Crystal	Space group	Case	Theory	Remark	Result	measured
Zr3Au2In	P4/mmm	-	DFT (PBEsol)	-	atomic volume 19.7 Å^3/atom	-
LaKF4	P4/mmm	on the lattice of LaAgF4	DFT (PBEsol)	doubtful	hole effective mass mh* harmonically averaged over directions 2.435 m_e	-
WN	P63mc	(0001) in-plane biaxial strain of +0.8%	DFT (PBEsol)	-	atomic volume 10.1 Å^3/atom	unstrained WN (P-6m2): volume = 10.23 Å³/atom (diffraction)
UFeS3	Cmcm	-	OFR2	-	near-Fermi-level density of states (DOS, window half-width ≈ 0.2 eV) 0.688 states/eV per atom; degree of spin polarisation around EF 96.64 %; largest single-site spin moment (m_max) 1.892 Bohr magnetons	-
Na3CrBr6	P-31c	-	DFT (PBEsol)	-	net magnetic moment μ 0.30 μB/atom	-
CrAsS4	C2/m	input structure: variant 2 in space group C2/m	hybrid DFT (HSE06)	-	near-Fermi-level density of states (DOS, window half-width ≈ 0.2 eV) 0.184 states/eV per atom; degree of spin polarisation around EF 37.94 %; largest single-site spin moment (m_max) 2.832 Bohr magnetons	-
Fe2Mn	P-3m1	-	DFT (PBEsol)	-	net magnetic moment μ 1.60 μB/atom	-
MgGeO3	Pbca	(001) in-plane biaxial strain of -0.75%	hybrid DFT (HSE06)	without LO-TO splitting	top zone-centre optical mode 934 cm^-1	unstrained MgGeO3 (Pbca): highest zone-centre phonon = 903 cm⁻¹ (powder, micro-Raman spectroscopy)
In2Ga2Al3Sb7	R3m	-	PET-MAD-S 1.6 (machine-learned potential)	-	lowest zone-center optical phonon frequency (negative if imaginary) 24.20 cm^-1	-
Mo3Se4Te2	P3m1	at a pressure of 2 GPa	rev-vdW-DF2	-	theoretical Eg (direct) 0.752 eV	-
AgGaTe2	F-43m	-	PET-OMAD-S (machine-learned potential)	-	ΔEf -0.12 eV per atom	AgGaTe2 (I-42d): formation enthalpy = -140.2 kJ/mol
Pb3HgSSe3	Pm	on the lattice of Cd3HgSSe3	M06-HF	-	theoretical Eg (direct) 5.783 eV; optical transition energy (median) 9.104 eV	-
La4PdPt3Si4	C2	(001) in-plane biaxial strain of +2%	DFT (r2SCAN)	-	near-Fermi-level density of states (DOS, window half-width ≈ 0.4 eV) 0.599 states/eV per atom; E(ε) − E(0) 8.843 meV per atom; half-trace of the in-plane stress tensor (compression negative) 3.155 GPa	-
LaMn3O4	Pm-3n	-	SevenNet-0 (machine-learned potential)	-	Voigt–Reuss–Hill shear modulus 38.73 GPa; Young's modulus (Voigt–Reuss–Hill average) 100.5 GPa; stiffness matrix element C11 180.2 GPa; stiffness matrix element C12 33.96 GPa; stiffness matrix element C44 24.58 GPa; Poisson's ratio (Hill) 0.297	-
Pb2ZnO3	P-3m1	-	DFT (r2SCAN)	doubtful: the gap is so narrow that the bands may be inverted	conduction-band effective mass 0.28 m_e	-
Ir2AgRu4	Imm2	cell parameters taken from Ni2AgRu4	DFT (r2SCAN)	-	near-Fermi-level density of states (DOS, window half-width ≈ 0.2 eV) 0.851 states/eV per atom	-
Sc4GaC2Pb	P-6m2	-	r2SCAN+rVV10	-	near-Fermi-level density of states (DOS, window half-width ≈ 0.2 eV) 0.200 states/eV per atom	-
TaNbFe4Pt2	P4/mmm	spins ferromagnetic	DFT (PBEsol)	-	ΔEf -0.33 eV per atom	-
laitakarite (Bi4Se3)	R-3m	-2.4% uniaxial strain along [0001]	DFT (LDA)	-	theoretical bandgap energy 0.00 eV	-
Mg2PtO4	Cmmm	-	DFT (r2SCAN)	-	lowest zone-center optical phonon frequency (negative if imaginary) 156.1 cm^-1	-
Sc3RuIr2Al3	P-62m	on the lattice of Sc3RuIr2Ga3	DFT (r2SCAN)	doubtful	near-Fermi-level density of states (DOS, window half-width ≈ 0.2 eV) 0.738 states/eV per atom	-
Cd2Hg5S4Se3	R3m	-	PET-OMat-S (machine-learned potential)	-	Voigt–Reuss–Hill shear modulus 15.77 GPa; Young's modulus (Voigt–Reuss–Hill average) 42.48 GPa; stiffness matrix element C11 72.52 GPa; stiffness matrix element C12 34.68 GPa; stiffness matrix element C13 30.77 GPa; stiffness matrix element C33 77.97 GPa	-
U2SbN2	P-3m1	-	DFT (r2SCAN)	-	lowest zone-center optical phonon frequency (negative if imaginary) 101.1 cm^-1	-
Cs2NaCrI6	P-3m1	-	DFT (LDA)	-	hole effective mass mh* harmonically averaged over directions 1.077 m_e; largest single-site spin moment (m_max) 2.859 Bohr magnetons	-